Calculated properties

Within HSE, trigonal SrSbAsO6 (space group P-31m, #162) is found to have a calculated electronic band gap of 4.68 eV.

orthorhombic NiVNb2 (space group Ama2, #40) was studied in r2SCAN+SOC, where its DOS near E_F (about ±0.2 eV) equals 1.283 states/eV per atom.

CaTiIrAl (space group P4/nmm) (-1.5% biaxial strain in the (110) plane, other dimensions held) was studied in GGA-PBEsol (remark: doubtful: the average over energy may be far from the value at the Fermi level itself, and can even change the other way), where its DOS near E_F (about ±0.2 eV) equals 0.355 states/eV per atom.

trigonal Ga3NP2 (space group P3m1, #156) was studied in r²SCAN, where its a-axis lattice constant equals 3.648 Å, its lattice parameter c equals 17.91 Å, its theoretical density equals 4.586 g/cm3 and its mean NN distance equals 2.158 Å.

tetragonal NbCs3O8 (space group I-42m, #121) (same cell size and shape as Rb3NbO8) was studied in HSE, where its electron effective mass equals 1.67 m_0.

hexagonal ZrGe2 (space group P6222, #180) was studied in GGA-PBEsol, where its DOS near E_F (about ±0.2 eV) equals 0.400 states/eV per atom.

Within vdW-DF3-opt2, rock-salt ZnTe (space group Fm-3m) is found to have a volume of 23.3 Å3/atom. When ZnTe (F-43m) is measured, the volume is 28.08 Å³/atom (diffraction).

trilayer nickelate Ni3La4O8 (external pressure of 6 GPa) was studied in PBEsol+DMFT, where its largest paramagnetic-state d-shell local moment at long times equals 0.478 μ_B, its largest instantaneous d-electron local moment equals 1.052 μ_B and its m*/m_band equals 3.287.

hexagonal MoMn2N (space group P-6m2, #187) was studied in r²SCAN, where its volume equals 11.1 Å3/atom.

Within r²SCAN, monoclinic BiCa5PO2 (space group Cm, #8) is found to have a volume of 23.2 Å3/atom.

Ni3GaC (space group Pm-3m) was studied in SOGGA, where its bulk elastic modulus equals 229 GPa.

monoclinic WCu2O5 (space group C2/m, #12) was studied in r²SCAN, where its volume equals 13.6 Å3/atom.